Computed values

Compound; Space group; System; experiment; Functional; Remark; Magnetic moment per atom [μB per atom]
Ni6ZnIn; P-6m2; -; -; DFT-PBEsol; -; 0.21
ZrVS2; Pmma; -; -; DFT-PBEsol; -; 0.04
MnFe2In3; P4/mmm; -; -; DFT-r2SCAN; "not the ground state; doubtful: it relaxed to a cell whose proportions differ from the given one's by over 8%"; 1.50
FeRh2Pt3; P3m1; -; -; optB88-vdW; -; 0.42
La2FeTe; R-3m; on the lattice of La2GaTe; -; DFT-PBEsol; -; 0.27
VCo6Ge; P4/mmm; -; -; optB88-vdW; -; 0.52
Tl2LiTiCl6; P-3m1; -; -; DFT-PBEsol; -; 0.10
LaRh2O6; P-31m; -; -; DFT-r2SCAN; -; 0.33
Ni3Pt4Cu; P4/mmm; -; -; DFT-r2SCAN; -; 0.52
CsK2MnO4; I-42m; -; -; DFT-HSE06; -; 0.25
Ba2NiF6; P-3m1; -; -; DFT-PBEsol; -; 0.22
Sr2LuFeO6; Fm-3m; biaxially strained by -2% in the (001) plane; -; DFT-r2SCAN; not the ground state; 0.30
trinickel silicide (Ni3Si); Fm-3m; cell parameters taken from Fe3Si; -; DFT-r2SCAN; -; 0.00
NiCoAl4; P3m1; -; -; MS-B86bl; -; 0.13
C8H20AsLiO4; C2/c; at p = 6 GPa; -; LC-ωPBE; -; 0.06
L12 VPd3; -; uniaxial ε_[001] = +4.5%, ε⊥ = 0; -; TPSS; -; 0.33
manganese(II) oxide (MnO); P63mc; cell parameters taken from CdO; -; DFT-HSE06; -; 2.50
TaNbCo4; P-3m1; ordered, space group P-3m1, 62% unlike pairs; -; SOGGA; -; 0.41
CoFe5; Amm2; -; -; HSE03; -; 2.62
Ca3RuFe2O9; P4/mmm; -; -; DFT-r2SCAN; -; 0.69
CoPd; R-3m; at p = 6 GPa; CoPd (alloy, Fm-3m) at ambient pressure: saturation moment per atom = 1.165 μB (magnetic induction); MN15-L; -; 1.12
InMnGaCl6; P312; collinear AFM, moments changing sign from one (10-11) plane to the next; -; vdW-DF-C09; -; 0.00
CoAu2Al2; I4/mmm; -; -; v2-sregTM; -; 0.35
CoNi; Pm-3m; -; CoNi (Fm-3m): saturation moment per atom = 1.2 μB (extrapolated to 0 K and infinite field, magnetic induction); DFT-PBEsol; -; 1.14